First-principles data

Task: estimate the HSE06 result for TlRhSnBr₆ (R3, #146).
Answer: calculated least direct gap 2.53 eV

Task: estimate the r2SCAN+U result for CsZnMoF₆ (Imma, #74).
Answer: calculated least direct gap 3.95 eV

Task: estimate the HSE06 result for CsPSe₄ (C2/m, #12).
Answer: calculated least direct gap 2.48 eV

Q: What does HSE06 give for Sr3La2Al2O9 (I4/mmm)?
A: The calculated least direct gap is 4.28 eV.

Task: estimate the HSE06 result for Na2HgCl4 (Pbam).
Answer: calculated least direct gap 3.65 eV

Task: estimate the HSE06 result for K₂NbVS₄ (Pmma, #51).
Answer: calculated least direct gap 1.32 eV

Q: What does PBEsol give for K₂TlRhF₆ (Pc, #7)?
A: The calculated least direct gap is 2.04 eV.

Task: estimate the HSE06 result for CsKNiAs2 (Pmma).
Answer: calculated least direct gap 1.62 eV

Q: What does HSE06 give for NdAgCl4 (I41/a) (remark: 4f levels left out)?
A: The calculated least direct gap is 4.83 eV.

Q: What does HSE06 give for Na3LaBr6 (C2)?
A: The calculated least direct gap is 5.60 eV.

Task: estimate the HSE06 result for BiCoF₆ (P1̄, #2).
Answer: calculated least direct gap 3.39 eV and density 4.71 g/cm³

Task: estimate the HSE06 result for NaBaPtH₅ (Pmmm, #47).
Answer: calculated least direct gap 1.58 eV and density 5.09 g/cm³

Task: estimate the r2SCAN result for Gd₃BiO₃ (C2/m, #12).
Answer: calculated least direct gap 0.80 eV

Task: estimate the B3LYP result for Cd₂VO₃(PO₄) (Cm, #8).
Answer: calculated least direct gap 4.93 eV and density 4.61 g/cm³

Task: estimate the HSE06 result for Rb₂HgF₄ (I4/mmm, #139).
Answer: calculated least direct gap 5.23 eV

Q: What does r2SCAN give for CNSeI (Pnma)?
A: The calculated least direct gap is 1.78 eV.

Task: estimate the r2SCAN result for PaSiO4 (I41/amd).
Answer: calculated least direct gap 0.50 eV

Task: estimate the r2SCAN+rVV10 result for K₂V₄O₁₁ (C2/m, #12).
Answer: calculated least direct gap 1.76 eV

Q: What does HSE06 give for Cs₂TlBiF₆ (Fm3̄m, #225)?
A: The calculated least direct gap is 4.10 eV, the calculated band gap with spin-orbit coupling is 2.97 eV, the density is 5.43 g/cm³ and the energy above competing phases is 16 meV/atom.

Q: What does r2SCAN give for CaSnN₂ (I4₁/amd, #141) (no spin)?
A: The calculated least direct gap is 1.57 eV.
Experimentally, CaSnN2 (R-3m) has a band gap of 2.3 eV (UV-vis diffuse reflectance).

Task: estimate the r2SCAN+U result for Rb₄Fe₃F₁₃ (P2/m, #10).
Answer: calculated least direct gap 3.53 eV

Q: What does r2SCAN give for lithium beryllium silicate (C222₁, #20)?
A: The calculated least direct gap is 6.58 eV.

Q: What does HSE06 give for Rb₂TcF₆ (P3̄m1, #164)?
A: The calculated least direct gap is 4.50 eV.

Q: What does HSE06 give for ZnBe₂N₂ (P4̄m2, #115)?
A: The calculated least direct gap is 4.34 eV and the density is 4.42 g/cm³.

Task: estimate the HSE06 result for RbLaSe₂ (R3̄m, #166).
Answer: calculated least direct gap 3.43 eV, density 4.63 g/cm³ and energy above competing phases -147 meV/atom

Task: estimate the HSE06 result for CsPaS₃ (Cmcm, #63).
Answer: calculated least direct gap 2.56 eV and calculated band gap with spin-orbit coupling 2.37 eV

Task: estimate the HSE06 result for KBaAu₃Sb₂ (R3̄m, #166).
Answer: calculated least direct gap 0.10 eV

Q: What does HSE06 give for Cs₂PbF₆ (Fm3̄m, #225)?
A: The calculated least direct gap is 5.81 eV.

Task: estimate the HSE06 result for KH₄Cl₅ (I4₁/a, #88).
Answer: calculated least direct gap 7.19 eV

Q: What does r2SCAN+U give for CaUF₆ (P4₂/m, #84)?
A: The calculated least direct gap is 1.92 eV.

Q: What does r2SCAN+U give for Mn₂V₄O₁₃ (C2/m, #12)?
A: The calculated least direct gap is 1.09 eV.

Q: What does HSE06 give for BaSiO₂S (P2₁2₁2₁, #19)?
A: The calculated least direct gap is 5.49 eV.